First-principles data

## SrTiO3 [R3m]
GLLB-SC results
theoretical Eg^dir: 4.581 eV
measured: SrTiO3 (Pm-3m): smallest direct gap = 3.85 eV (spectroscopic ellipsometry at room temperature)

## MgZnAsF [P3m1], P = 2 GPa
HSE06@PBE results
theoretical Eg^dir: 2.006 eV

## cobalt aluminate spinel, biaxially strained by +1.2% in the (001) plane
DFT-HSE06 results
theoretical Eg^dir: 5.163 eV
maximum local spin moment: 2.502 Bohr magnetons
measured: CoAl2O4 (Fd-3m): band gap = 3.9 eV (powder, nanostructure, diffuse reflectance); unstrained CoAl2O4 (spinel, Fd-3m): ordered moment = 1.9 μB (for Co, 3 K, neutron powder diffraction)

## ThCN [C2/m], biaxially strained by -2% in the (100) plane
DFT-HSE06 results
theoretical Eg^dir: 2.588 eV

## niobium pentoxide [P2/m]
DFT-PBE results
theoretical Eg^dir: 2.542 eV
measured: Nb2O5 (orthorhombic, Pbam): band gap = 3.5 eV

## HfGe3O8 [Cmmm]
HSE06@PBE results
theoretical Eg^dir: 3.671 eV

## rock salt lanthanum arsenide [Fm-3m], biaxially strained by +3% in the (001) plane
r2SCAN+D3(BJ) results
remark: doubtful: the gap is so narrow that the bands may be crossed or inverted
theoretical Eg^dir: 0.420 eV

## luzonite Ga3AlAs4, ε_biax = +2.4% in the (001) plane, all other strains zero
DFT-r2SCAN results
theoretical Eg^dir: 0.847 eV
measured: Ga0.75Al0.25As (alloy, F-43m): band gap = 1.81 eV (film, 300 K, direct, reflectivity)

## In3P2As [P3m1]
GW (G₀W₀@PBE) results
theoretical Eg^dir: 0.656 eV

## BeZn3Te4 [Cm], [001] axis strained uniaxially by +3%
DFT-PBE results
theoretical Eg^dir: 1.427 eV

## MgSO [R3m], +1.6% biaxial strain in the (0001) plane, other dimensions held
DFT-HSE06 results
theoretical Eg^dir: 0.742 eV

## SnO, sheet, +4% uniaxial strain along a shortest lattice vector, other dimensions held
DFT-PBE results
theoretical Eg^dir: 2.714 eV

## Ca3Zr2O7 [I4/mmm], on the lattice of Sr3Zr2O7
SCAN results
theoretical Eg^dir: 4.093 eV

## Sr2Ti2O3Se3 [Cmmm]
DFT-HSE06 results
remark: doubtful: the step to a band edge, which was taken from another method's bands, may not hold here
theoretical Eg^dir: 0.922 eV

## GeSiN2O [Cm], [010] axis strained uniaxially by +1.5%
HSE06@PBE results
theoretical Eg^dir: 4.818 eV

## ZrSiC2 [P6_3mc]
DFT-HSE06 results
theoretical Eg^dir: 1.569 eV

## Pb2ZrTiO6 [P4/mmm]
DFT-HSE06 results
theoretical Eg^dir: 2.872 eV

## anatase titanium dioxide
GFN1-xTB (tight binding) results
theoretical Eg^dir: 1.776 eV
measured: smallest direct gap = 3.5 eV (anatase)

## Na3LiCl4 [P-43m]
GW (G₀W₀@PBEsol) results
theoretical Eg^dir: 7.963 eV

## BaCaHf2O6 [Fm-3m], using the BaCaTi2O6 cell parameters
DFT-PBE results
theoretical Eg^dir: 3.832 eV

## Zn2SnSiO6 [R3]
HSE06@PBE results
theoretical Eg^dir: 4.336 eV

## zirconium diselenide [P4_2/nmc]
B3LYP results
theoretical Eg^dir: 1.639 eV
measured: ZrSe2 (P-3m1): smallest direct gap = 1.61 eV

## CdHgSTe [P3m1], [0001] axis strained uniaxially by +2.4%
DFT-HSE06 results
theoretical Eg^dir: 0.251 eV

## W3MoSe6Te2 [Pmm2], shear strain of +5.4% between the [010] and [001] directions
optB88-vdW results
theoretical Eg^dir: 0.962 eV

## chlorargyrite (silver chloride), using the NaCl cell parameters
HSE06@PBE results
theoretical Eg^dir: 4.009 eV
measured: unstrained AgCl (Fm-3m): smallest direct gap = 5.15 eV (single crystal, direct transition at zone centre)

## HfSn3O8 [Fmm2], P = 3 GPa
HSE06@PBE results
theoretical Eg^dir: 4.595 eV

## In2AlPAs2 [Imm2]
optB86b-vdW results
theoretical Eg^dir: 0.501 eV

## TiSiC2 [P6_3mc], P = 4 GPa
HSEsol results
theoretical Eg^dir: 1.611 eV

## Zn3S2Se [Imm2], biaxially strained by -3% in the (010) plane
revPBE results
theoretical Eg^dir: 1.797 eV

## Sn3SiO8 [Pmmm], using the Sn3GeO8 cell parameters
HSE06@PBE results
theoretical Eg^dir: 2.533 eV

## Pb2HfSnO6 [Fm-3m]
SCAN results
theoretical Eg^dir: 2.956 eV

## InGa3P3As [Cm], biaxially strained by -2% in the (001) plane
DFT-PBEsol results
theoretical Eg^dir: 0.909 eV